[DFT (PBE)] InGaAl₂N₄ (No. 111): static relative permittivity = 10.4
[DFT (PBE)] vacancy-ordered double perovskite cesium hexachlorostannate(IV), (001) biaxial strain, ε = -1%: static relative permittivity = 6.4
[DFT (PBEsol)] h-scandium mononitride (No. 194) (remark: doubtful): static relative permittivity = 32.8 [expt.: ScN (Fm-3m): static permittivity = 29.5 (film, spectroscopic ellipsometry)]
[DFT (PBEsol)] Al₂PAs (No. 160), (0001) biaxial strain, ε = +3%: static relative permittivity = 11.5
[DFT (PBE)] SrCa₂F₆ (No. 139), (001) biaxial strain, ε = +1%: static relative permittivity = 9.3
[DFT (PBEsol)] BaHfN₂ (No. 160): static relative permittivity = 12.5
[DFT (PBE)] InPS₄ (No. 82), +1% [100] uniaxial strain: static relative permittivity = 9.0
[DFT (PBE)] LiC (No. 71), (100) biaxial strain, ε = -2.25%: static relative permittivity = 6.1
[r2SCAN+D3(BJ)-ATM] calcite CaCO3 (R-3c): static relative permittivity = 8.6 [expt.: static permittivity = 8 (calcite)]
[DFT (PBEsol)] Zn₂SSe (No. 156), under 1 GPa pressure: static relative permittivity = 9.3
[DFT (PBEsol)] potassium tetrabromopalladate (No. 123) (remark: doubtful): static relative permittivity = 5.8
[DFT (PBEsol)] xenotime yttrium orthophosphate (No. 141): static relative permittivity = 9.0 [expt.: static permittivity = 8.1 (xenotime, natural mineral)]
[DFT (PBEsol)] cubic BZO (No. 221), (110) biaxial strain, ε = +2% (remark: doubtful): static relative permittivity = 91.4 [expt.: unstrained BaZrO3 (Pm-3m): static permittivity = 43 (ceramic, at 1 MHz)]
[DFT (PBEsol)] anatase-type zirconium oxide, (110) biaxial strain, ε = -3%: static relative permittivity = 15.7 [expt.: unstrained ZrO2 (phase not stated): static permittivity = 25]
[DFT (PBEsol)] rock salt potassium fluoride, +1% [111] uniaxial strain: static relative permittivity = 6.1 [expt.: unstrained KF (Fm-3m): static permittivity = 5.5 (table mostly at 300 K)]
[DFT (PBE)] SnGeSi₂O₈ (No. 10), +1% [010] uniaxial strain: static relative permittivity = 13.5